First-principles data

We ran r²SCAN on the V_Ca^{0} defect in CaMoSiO5 in C2/c (supercell size: 32 atoms) and found that its computed largest energy gap near the Fermi level is 1.953 eV and its computed HOMO-LUMO gap is 0.000 eV.

We ran HSE on the Cl_I defect (site 1 of 4) in Rb2FeI4 in P21 (substitution level 1/16) (remark: doubtful) and found that its computed largest energy gap near the Fermi level is 3.336 eV.

We ran HSE on the Te_P defect (site 1 of 2) in In3PAs2 in Pm (substitution level 1/4) and found that its computed largest energy gap near the Fermi level is 0.412 eV and its computed HOMO-LUMO gap is 0.000 eV. When undoped In3PAs2 (alloy, F-43m) is measured, the band gap is 0.7 eV (0 K, transmission edge and photoluminescence).

When Au2ZnAt4 in P-42m is calculated with HSE, the computed largest energy gap near the Fermi level is 1.101 eV and the computed HOMO-LUMO gap is 1.101 eV.

We ran r2SCAN+D3(BJ) on the Zn_Cd defect (next to 3 O) in Cd3O2S in Cc (substitution level 1/18) and found that its computed largest energy gap near the Fermi level is 0.454 eV and its computed HOMO-LUMO gap is 0.454 eV.

We ran HSE on Al substituting for Zn in Mg3Cd3Zn2O8 in C2/m (1 in 4) and found that its computed largest energy gap near the Fermi level is 2.391 eV and its computed HOMO-LUMO gap is 0.000 eV.

When the Cu_Hg defect in Hg3AsS4Br in P63mc (substitution level 1/12) is calculated with HSE (remark: doubtful: it relaxed to a cell whose proportions differ from the given one's by over 8%), the computed largest energy gap near the Fermi level is 1.281 eV, the computed HOMO-LUMO gap is 1.281 eV, the net spin magnetic moment per cell is 1 Bohr magnetons and the largest single-site spin moment (m_max) is 0.512 Bohr magnetons. As measured, Hg3AsS4Br (P63mc) has an optical gap of 2.43 eV (taken as an indirect gap, at room temperature, from a Tauc plot of absorption, on a single crystal).

When Cd substituting for Zn (site 2 of 3) in Zn2SiO4-V in Imma (1 in 8) is calculated with DD-RSH-CAM, the computed largest energy gap near the Fermi level is 5.766 eV and the computed HOMO-LUMO gap is 5.766 eV. Experimentally, undoped Zn2SiO4 (willemite, R-3) has a band gap of 5.4 eV.

We ran HSE on Pb2Cd2SnS5 in R-3m (remark: doubtful: the cells may differ in a second way, such as a distortion that only some of them made, so their differences needn't come from the stated change) and found that its computed largest energy gap near the Fermi level is 0.893 eV.

When Pb substituting for Y in CaY2O4 in Fd-3m (1 in 16) is calculated with r2SCANh, the computed largest energy gap near the Fermi level is 2.735 eV, the computed HOMO-LUMO gap is 1.042 eV, the net spin magnetic moment per cell is 1 Bohr magnetons and the largest single-site spin moment (m_max) is 0.212 Bohr magnetons.

When the S_Br defect (next to 2 Ca) in Rb2CaBr4 in C2/m (substitution level 1/20) is calculated with HSE, the computed largest energy gap near the Fermi level is 2.808 eV, the computed HOMO-LUMO gap is 2.329 eV and the net spin magnetic moment per cell is 1 Bohr magnetons.

We ran HSE06+D3(BJ) on ZrIBr2 in Amm2 and found that its computed largest energy gap near the Fermi level is 1.054 eV and its computed HOMO-LUMO gap is 0.838 eV.

We ran r²SCAN on InGa6P3As4 in Cm and found that its computed largest energy gap near the Fermi level is 1.086 eV and its computed HOMO-LUMO gap is 1.086 eV.

We ran HSE on the Al_Cd defect (next to 4 S) in Cd2Zn3S3Se2 in R3m (doped with 12.5% aluminum) and found that its computed largest energy gap near the Fermi level is 1.548 eV and its computed HOMO-LUMO gap is 0.000 eV.

When the As_Te defect (site 1 of 4) in ordered Mg0.125Cd0.875Te in Fmm2 (substitution level 1/24) is calculated with HSE, the computed largest energy gap near the Fermi level is 1.588 eV and the computed HOMO-LUMO gap is 0.000 eV.

When ZnTe in P6422 is calculated with PBEsol+D3(BJ), the computed largest energy gap near the Fermi level is 0.439 eV and the computed HOMO-LUMO gap is 0.439 eV. Experiment gives ZnTe (F-43m) a band gap of 2.26 eV (bulk).

We ran HSE on the O_i^{0} defect in Ba3InS4Cl in I4/mcm (supercell size: 36 atoms) and found that its computed largest energy gap near the Fermi level is 3.914 eV and its computed HOMO-LUMO gap is 3.914 eV.

We ran r2SCANh on the Ba_Cs defect in Cs2U2O7 in C2/m (doped with 16.7% barium) (remark: doubtful: the run may have ended in a false, metastable or unconverged electronic or spin state) and found that its computed largest energy gap near the Fermi level is 2.446 eV, its computed HOMO-LUMO gap is 0.000 eV, its net spin magnetic moment per cell is 0.000 Bohr magnetons and its largest single-site spin moment (m_max) is 0.478 Bohr magnetons.

When the Si_Ge defect in orthorhombic MgGeN2 (substitution level 1/8) is calculated with GGA-PBEsol, the computed largest energy gap near the Fermi level is 2.929 eV and the computed HOMO-LUMO gap is 2.929 eV. In experiments on MgGeN2 (Pna21), the band gap is 4.28 eV (film, optical transmittance).

We ran HSE on the Cu_Cd defect (site 4 of 4) in Cd6SeTe5 in R3 (substitution level 1/12) (remark: doubtful: a missing or small moment may come from starting with too little spin, or none) and found that its computed largest energy gap near the Fermi level is 1.284 eV, its net spin magnetic moment per cell is 0.000 Bohr magnetons and its largest single-site spin moment (m_max) is 0.000 Bohr magnetons.

When Ca4Al5NiO13 in P-42c (intermediate pair configuration) is calculated with DD-RSH-CAM, the computed largest energy gap near the Fermi level is 7.295 eV, the computed HOMO-LUMO gap is 7.295 eV, the net spin magnetic moment per cell is 6 Bohr magnetons and the largest single-site spin moment (m_max) is 2.444 Bohr magnetons.

We ran HSE on the Br_i^{0} defect in In2SnBr2I2 in P-1 (supercell size: 35 atoms) and found that its computed largest energy gap near the Fermi level is 1.743 eV and its computed HOMO-LUMO gap is 0.000 eV.

When BaAlBO3F2 in P-62c is calculated with SCAN0, the computed largest energy gap near the Fermi level is 9.462 eV and the computed HOMO-LUMO gap is 9.462 eV. In experiments on it, the optical gap is 7.52 eV (UV absorption edge).

We ran HSE on the Sr_Rb^{0} defect in Rb2SrCdAs2 in P-4m2 (supercell size: 24 atoms) and found that its computed largest energy gap near the Fermi level is 0.751 eV and its computed HOMO-LUMO gap is 0.000 eV.

We ran HSE on the Sb_Hg defect (site 2 of 2) in MgHgZnS3 in P3m1 (substitution level 1/6) and found that its computed largest energy gap near the Fermi level is 1.209 eV and its computed HOMO-LUMO gap is 0.000 eV.

When Li2FeAlO4 in Pmn21 is calculated with HSE, the computed largest energy gap near the Fermi level is 4.544 eV, the computed HOMO-LUMO gap is 4.544 eV and the largest single-site spin moment (m_max) is 4.129 Bohr magnetons.

We ran HSE on the V_Sn^{0} defect (8-fold site) in CsRb3Cd2Sn2 in Pm (supercell size: 32 atoms) (remark: doubtful) and found that its computed largest energy gap near the Fermi level is 0.292 eV and its net spin magnetic moment per cell is 0.000 Bohr magnetons.

We ran HSE on Tl2CdGeSe4 in I-42m and found that its computed largest energy gap near the Fermi level is 1.273 eV and its computed HOMO-LUMO gap is 1.273 eV. Measurements on it find a band gap of 1.71 eV (tetragonal).

When a sheet of TaGaOCl4 is calculated with HISS, the computed largest energy gap near the Fermi level is 3.363 eV and the computed HOMO-LUMO gap is 3.363 eV.

We ran DSH on the O_i^{0} defect in KLiMnCl6 in P312 (supercell size: 27 atoms) (remark: doubtful) and found that its computed largest energy gap near the Fermi level is 2.294 eV.

When the V_O^{0} defect (site 2 of 4) in Ti3GeO8 in P2 (supercell size: 24 atoms) is calculated with HSEsol, the computed largest energy gap near the Fermi level is 2.447 eV and the computed HOMO-LUMO gap is 2.447 eV.

When Sc4C3 in I-43d is calculated with M06-SX, the computed largest energy gap near the Fermi level is 1.281 eV and the computed HOMO-LUMO gap is 1.281 eV.